[EAM (force field)] Ni6CuAu in P2/m: atomic volume = 11.8 Å³/atom
[SCAN] Au3InSb2 in No. 63, +1% [100] uniaxial strain: electronic density of states near the Fermi level (within about 0.4 eV) = 0.345 states/eV per atom, strain energy = 0.358 meV atom⁻¹, uniaxial stress σ (positive in tension) = 0.200 GPa
[mBEEF] VMoB2 in No. 38: theoretical E_gap = 0.00 eV
[HSE06] strontium aluminate in No. 11: theoretical E_gap = 6.41 eV; vs measured: SrAl2O4 (P21): optical gap 6.5 eV (onset of fundamental absorption in VUV spectra)
[r2SCAN+rVV10] W3VSe3Te5 in No. 156: electronic density of states near the Fermi level (within about 0.4 eV) = 0.124 states/eV per atom, spin polarization near the Fermi level = 20.34 %, maximum site-projected spin moment = 1.178 μB
[HSE06+D3] carbon oxysulfide in No. 160, at 4 GPa: theoretical E_gap = 5.50 eV
[r2SCAN] K2CuAgHf2Se6 in No. 38: strong-absorption onset (α = 10 μm⁻¹) = 2.156 eV, 589 nm reflectivity = 31.49 %, real part of the complex refractive index at 589 nm = 3.515, Im(ñ) at 589 nm = 0.369, real part of the complex refractive index at 193 nm = 1.873, Im(ñ) at 193 nm = 1.632
[PET-MAD-S 1.6 (machine-learned potential)] Zr2Au4Zn3 in No. 12 (remark: without LO-TO splitting): ω_max(Γ) = 244 cm-1
[rVV10] Hf2SnTe6 in C2/m: softest optical mode frequency at q = 0 (negative if unstable) = 30.07 cm-1
[r2SCAN] Cu6ZnGa in No. 187: atomic volume = 12.0 Å³/atom
[LDA] KCdCO3F in P-6m2: electron effective mass = 0.40 m_0
[CHGNet 0.3.0 (machine-learned potential)] ε-bismuth trioxide in No. 56, -2.4% biaxial strain parallel to (001) (remark: doubtful: it relaxed to a cell whose proportions differ from the given one's by over 8%): atomic volume = 19.3 Å³/atom; vs measured: unstrained Bi2O3 (Pccn): volume 17.62 Å³/atom (293 K, diffraction)
[PBEsol] MoB in I41/amd, at 4 GPa: atomic volume = 10.1 Å³/atom; vs measured: MoB (I41/amd) at ambient pressure: volume 10.23 Å³/atom (diffraction)
[rVV10] C5H12Se4 in No. 82: softest optical mode frequency at q = 0 (negative if unstable) = 39.56 cm-1
[HSE06] CuZnHgBSe4 in No. 82, uniaxial [100] strain of +1%, laterally clamped: mean nearest-neighbor separation = 2.251 Å, shortest bond length from Se to its first coordination sphere = 2.079 Å, distance from Se to its farthest first-shell neighbor = 2.079 Å
[MACE-MPA-0 (machine-learned potential)] Pd2MnGa in Fm-3m, on the lattice of Co2MnGa: C11 = 387.9 GPa, C12 = 391.3 GPa, C44 = 189.8 GPa